DFT results

compound  space group  functional  remark  calculated Eg [eV]  experiment
KTcH2Br8  P-1  HSE06  -  1.4  -
VMnTlCl6  C2  HSE06  -  2.2  -
Gd2ICl5  Pm  HSE06  -  3.8  -
MoGaAl  P-1  r2SCAN  -  0.0  -
Mn6O5F7  P1  HSE06  -  2.0  -
CuAgSe2  Immm  r2SCAN+rVV10  -  0.0  -
Na4Cd3PuO8  R-3m  HSE06  -  2.0  -
CaTlSbI6  P312  HSE06  -  2.5  -
LuLi3I6  C2  HSE06  -  4.3  -
CaZrSi6O15·2H2O  C2/m  HSE06  -  6.8  -
MoPb2O3F4  Cc  r2SCAN  -  3.3  -
Pa(HPO3)2  P-3m1  HSE06  -  3.5  -
Ca5Pt2Ag2  Cmce  r2SCAN  -  0.0  -
CoMnCaSi2  I-4m2  HSE06  -  0.0  -
Ti3CSe3  P21/m  HSE06  -  0.0  -
Hg2GeF8  C2/m  HSE06  -  3.5  -
NiZnTe3O8  C2  HSE06  -  4.5  -
PrSbO4  P21/c  r2SCAN  4f levels left out  3.1  -
Sr2Sb2O2S3  C2/m  HSE06  -  1.6  Sr2Sb2O2S3 (P21/c): band gap = 2.44 eV (powder, diffuse reflectance)
SnCoSc  P-62m  r2SCAN  -  0.0  -
K5NaO2Se  P4/mmm  HSE06  -  2.0  -
CrTa3P6O24  R3  HSE06  -  4.8  -
W4V5Ta  P4/mmm  r2SCAN  -  0.0  -
C22H24N4O8  P-1  HSE06  -  2.5  -
AlInAs2  R3m  HSE06  -  1.4  -
Ra2CmSbO6  Fm-3m  r2SCAN  -  3.0  -
Ba2(OH)2IBr  P3m1  HSE06  -  4.8  -
GdTaO4  Cmc21  HSE06  -  5.1  -
Ce3N4  R-3m  HSE06  -  2.1  -
PtGeSe  P21/c  HSE06  -  0.3  -
SrHgO2  R-3m  HSE06  -  4.0  -
NdNaSiS4  P21/m  HSE06  4f levels left out  3.3  -